Calculated properties

According to PBEsol+U, tetragonal MnO2 (P4_2nm) has a conduction-band effective mass of 0.52 m_0.
At the PET-OMAD-S (machine-learned potential) level, hexagonal ordered W0.25Mo0.75N (P-6m2) shows a bulk elastic modulus of 349 GPa.
At the PET-OMat-S (machine-learned potential) level, YPtSb (F-43m) (-2% biaxial strain in the (001) plane) shows a min. optical phonon freq. at Γ (imag. as negative) of 126.2 cm^-1.
At the DFT (PBEsol) level, trigonal ordered AsGa0.75Al0.25N2 (P3m1) (constrained to the In4Ga3AlN8 lattice) shows a near-Fermi-level density of states (DOS, window half-width ≈ 0.4 eV) of 0.194 states/eV per atom.
At the PET-MAD-S 1.6+D3(BJ) (machine-learned potential) level, monoclinic RuO4 (C2/c) shows an average volume per atom of 15.2 A^3/atom.
At the DFT (PBEsol) level, cubic YPb2PS6 (Fm-3m) (remark: without LO-TO splitting) shows a highest Γ-point phonon frequency of 423 cm^-1.
According to Stillinger-Weber (force field), trigonal ordered CdS0.25Se0.5Te0.25 (P3m1) ((0001)-plane biaxial strain: +1%) has an average volume per atom of 28.8 A^3/atom.
At the SCAN level, an isolated sheet of CdCl2 shows a computed minimum vertical band gap of 4.613 eV.
According to HSE06@PBE, SnSi2O6 (C222) (+3% biaxial strain in the (100) plane) has a computed minimum vertical band gap of 4.674 eV.
According to HSE03, hexagonal NiO (P6_3/mmc) has a magnetic moment per atom of 0.00 μB/atom.
At the PET-MAD-S 1.6 (machine-learned potential) level, orthorhombic W2MoO9 (Cmmm) shows a bulk elastic modulus of 167 GPa.
At the PBE+U level, orthorhombic HgCo3OF6 (Cmc2_1) shows a magnetic moment per atom of 0.00 μB/atom.
At the DFT (PBE) level, rhombohedral ordered Ta0.75Nb0.25Co2 (R3m) ((0001)-plane biaxial strain: +1.5%) shows an average volume per atom of 12.9 A^3/atom.
According to PW91, tetragonal RuCu (P4/mmm) has a computed electronic band gap of 0.00 eV.
According to PET-OMat-S (machine-learned potential), orthorhombic ordered AlAs0.875P0.125 (Pmm2) has a Hill shear modulus of 40.39 GPa, a polycrystalline Young's modulus (Hill) of 101.4 GPa, a Hill-averaged Poisson ratio of 0.256, a theoretical Vickers hardness (Hv, empirical model) of 6.098 GPa, a vL (polycrystal) of 5.969 km s⁻¹ and a S-wave velocity of the polycrystalline material of 3.421 km s⁻¹.
According to DFT (PBEsol), W2IrPt (Pmm2) (+1% uniaxial strain along [010]) has an average volume per atom of 15.0 A^3/atom.
According to PBE+D3(BJ), trigonal ordered WS1.5Se0.5 (P3m1) has a stiffness matrix element C33 of 68.19 GPa, a stiffness matrix element C44 of 22.48 GPa and a Hill-averaged Poisson ratio of 0.197.
According to DFT (LDA), rhombohedral ordered Ga0.5Al0.5As0.5Sb0.5 (R3m) has a bulk elastic modulus of 64 GPa.
At the rVV10 level, trigonal Te (P3_121) shows an average volume per atom of 35.5 A^3/atom. As measured, Te (P3121) has a volume of 33.99 Å³/atom (diffraction).
According to DFT (PBE), cubic NiAs (Fm-3m) (remark: doubtful) has a mean Fermi speed of 7.884 10⁵ m/s.
At the DFT (PBEsol) level, rhombohedral LaFeO3 (R-3c) (external pressure of 6 GPa) (remark: doubtful) shows a conduction-band effective mass of 1.13 m_0.
According to DFT (r2SCAN), hexagonal diamond Si (P63/mmc) (+3.6% biaxial strain in the (0001) plane) (remark: without LO-TO splitting) has a highest Γ-point phonon frequency of 498 cm^-1. As measured, unstrained Si (4-layer polytype, P63/mmc) has a highest zone-centre phonon of 516 cm⁻¹ (powder, Raman at room temperature).
According to MACE-MPA-0 (machine-learned potential), monoclinic CdMn5Se6 (C2/m) (remark: not the ground state) has a min. optical phonon freq. at Γ (imag. as negative) of 53.24 cm^-1.
At the DFT (r2SCAN) level, LiMg2Mn3O8 (R3m) shows a magnetic moment per atom of 0.71 μB/atom.
According to HSE06@PBE, an isolated sheet of ordered Sn0.25Ge0.75Se (biaxial strain ε∥ = +0.8%) has a computed minimum vertical band gap of 1.657 eV.
At the DFT (r2SCAN) level, orthorhombic Ti2PtPdSi2 (Pmn2_1) shows a cell parameter a of 3.785 angstrom, a cell parameter along the b axis of 6.346 angstrom, a cell parameter along the c axis of 7.366 angstrom, a mass density of 8.511 g/cm3, an average nearest-neighbor distance of 2.479 angstrom and a shortest Ti–neighbor distance in the first coordination shell of 2.641 angstrom.
At the PBE+U level, orthorhombic ordered Eu2Ge0.5Si0.5S4 (Pmc2_1) shows a maximum spin magnetic moment on a single atom of 6.740 μ_B.
At the DFT (r2SCAN) level, monoclinic ordered Hg0.125Zn0.875Se0.125Te0.875 (Pm) (+2% axial strain along [001] at fixed cross-section) shows an average nearest-neighbor distance of 2.636 angstrom, a shortest Te–neighbor distance in the first coordination shell of 2.635 angstrom and a longest Te–neighbour distance in the first coordination sphere of 2.805 angstrom.
According to DFT (PBE), Mg2Cd2Zn3O7 (R3m) (+2.4% biaxial strain in the (0001) plane) has an average volume per atom of 14.0 A^3/atom.
At the PBE+D3(BJ) level, trigonal TiMo2NbS8 (P3m1) ((0001)-plane biaxial strain: -1%) shows an average volume per atom of 17.5 A^3/atom.
According to DFT (PBEsol), monoclinic Au7Cu (C2/m) ((100)-plane biaxial strain: +1%) has an average volume per atom of 16.8 A^3/atom.
At the PET-MAD-S 1.6 (machine-learned potential) level, tetragonal Rb2LiBiCl6 (P4/mmm) shows an average volume per atom of 30.5 A^3/atom.